orthorhombic ZrPtSi₂ (Pmc2₁), +1% axial strain in the [010] direction by DFT (PBEsol) -> D(E) averaged from about 0.2 eV below to about 0.2 eV above EF 0.493 states/eV per atom, strain energy Es 0.900 meV per atom, longitudinal stress in uniaxial tension (+) or compression (−) 1.958 GPa
tetragonal Lu₆ZnInC₂ (P4/mmm), +0.75% shear deformation between [001] and [110] by DFT (PBEsol) -> D(E) averaged from about 0.2 eV below to about 0.2 eV above EF 0.693 states/eV per atom, strain energy Es 0.228 meV per atom, shear stress σs 0.468 GPa
orthorhombic TiWCu₂ (Pmm2) by DFT (PBE) -> D(E) averaged from about 0.2 eV below to about 0.2 eV above EF 0.806 states/eV per atom, ⟨vF⟩ 3.733 10⁵ m/s
cubic Li₂AgIn (F-43m) by DFT (PBE) -> D(E) averaged from about 0.2 eV below to about 0.2 eV above EF 0.330 states/eV per atom, ⟨vF⟩ 10.14 10⁵ m/s
monoclinic TiPt₃Si₃Ge (Pm) by DFT (PBEsol) -> D(E) averaged from about 0.2 eV below to about 0.2 eV above EF 0.556 states/eV per atom
hexagonal FeNiP (P-62m) by DFT (PBE) -> D(E) averaged from about 0.2 eV below to about 0.2 eV above EF 0.635 states/eV per atom, spin polarization P close to the Fermi level -62.11 %, largest on-site spin moment 1.425 Bohr magnetons
tetragonal KAg₂BN₂ (I4/mmm) by WC (remark: doubtful) -> D(E) averaged from about 0.2 eV below to about 0.2 eV above EF 0.083 states/eV per atom
In3AlSb3As (Pmmm), +1.6% uniaxial strain along [100], other dimensions held by DFT (PBE) -> D(E) averaged from about 0.2 eV below to about 0.2 eV above EF 0.550 states/eV per atom, strain energy Es 1.467 meV per atom, longitudinal stress in uniaxial tension (+) or compression (−) 1.236 GPa
orthorhombic Ag₃Cu₃Sn₂ (Pmm2) by r2SCAN meta-GGA -> D(E) averaged from about 0.2 eV below to about 0.2 eV above EF 0.249 states/eV per atom
K2AuTlI6 (P4/mmm) by r2SCAN meta-GGA -> D(E) averaged from about 0.2 eV below to about 0.2 eV above EF 0.319 states/eV per atom
rhombohedral ZrTi₂Nb₂N₅ (R3m), -3.6% axial strain in the [0001] direction by DFT (PBEsol) (remark: doubtful: the k-mesh, or the interpolation on it, may be too coarse) -> D(E) averaged from about 0.2 eV below to about 0.2 eV above EF 0.410 states/eV per atom
trigonal Ge₂SbGaTe₅ (P3m1), (0001) plane strained biaxially by -2% by rev-vdW-DF2 -> D(E) averaged from about 0.2 eV below to about 0.2 eV above EF 0.347 states/eV per atom, strain energy Es 5.419 meV per atom, mean biaxial stress (tension positive) -1.487 GPa
D03-ordered triiron aluminide, under 5 GPa by r2SCAN meta-GGA (remark: doubtful: the average over energy may be far from the value at the Fermi level itself, and can even change the other way) -> D(E) averaged from about 0.2 eV below to about 0.2 eV above EF 0.937 states/eV per atom, spin polarization P close to the Fermi level -63.02 %
bismuth-IV, (001) in-plane biaxial strain of +1.6%, no out-of-plane cell relaxation by DFT (PBEsol) -> D(E) averaged from about 0.2 eV below to about 0.2 eV above EF 0.535 states/eV per atom, strain energy Es 4.953 meV per atom, mean biaxial stress (tension positive) 1.638 GPa
hexagonal LaCrGe₃ (P6₃/mmc), (0001) in-plane biaxial strain of -3%, no out-of-plane cell relaxation by DFT (PBEsol) -> D(E) averaged from about 0.2 eV below to about 0.2 eV above EF 0.355 states/eV per atom, spin polarization P close to the Fermi level -64.27 %, largest on-site spin moment 1.296 Bohr magnetons, strain energy Es 33.96 meV per atom, mean biaxial stress (tension positive) -10.48 GPa; vs measured: unstrained LaCrGe3 (hexagonal BaNiO3-type, P63/mmc): ordered moment = 1.25 μB (for Cr)
LuIn2Ge (P4/mmm) by revTPSS -> D(E) averaged from about 0.2 eV below to about 0.2 eV above EF 0.375 states/eV per atom, ⟨vF⟩ 7.572 10⁵ m/s
trigonal AlVC₂ (P3m1), (0001) plane strained biaxially by +1% by DFT (PBEsol) -> D(E) averaged from about 0.2 eV below to about 0.2 eV above EF 0.280 states/eV per atom, strain energy Es 3.013 meV per atom, mean biaxial stress (tension positive) 4.532 GPa
tetragonal Ta₆RhPt (P4/mmm), at the lattice parameters of W₆RhPt by DFT (PBEsol) -> D(E) averaged from about 0.2 eV below to about 0.2 eV above EF 0.921 states/eV per atom
tetragonal Sr₂ZrNbO₆ (P4/mmm) by r2SCAN+rVV10 -> D(E) averaged from about 0.2 eV below to about 0.2 eV above EF 0.225 states/eV per atom
rhombohedral LiAuTaBr₆ (R3), at the lattice parameters of LiAuTaCl₆ by DFT-LDA -> D(E) averaged from about 0.2 eV below to about 0.2 eV above EF 0.597 states/eV per atom
orthorhombic AuYH₄ (Cmmm), under 4.5 GPa by DFT (PBE) -> D(E) averaged from about 0.2 eV below to about 0.2 eV above EF 0.092 states/eV per atom
GeSi2C2Sn (Cm), +1.5% uniaxial strain along [010] by DFT (PBEsol) -> D(E) averaged from about 0.2 eV below to about 0.2 eV above EF 0.094 states/eV per atom, strain energy Es 1.388 meV per atom, longitudinal stress in uniaxial tension (+) or compression (−) 2.095 GPa
trigonal NbWS₃Te (P3m1), (0001) plane strained biaxially by +1.5% by PBE+D3(BJ) -> D(E) averaged from about 0.2 eV below to about 0.2 eV above EF 0.872 states/eV per atom, strain energy Es 2.432 meV per atom, mean biaxial stress (tension positive) 0.390 GPa
Ba2InReO6 (Fm-3m) by LAK -> D(E) averaged from about 0.2 eV below to about 0.2 eV above EF 0.438 states/eV per atom, spin polarization P close to the Fermi level 100 %, largest on-site spin moment 1.756 Bohr magnetons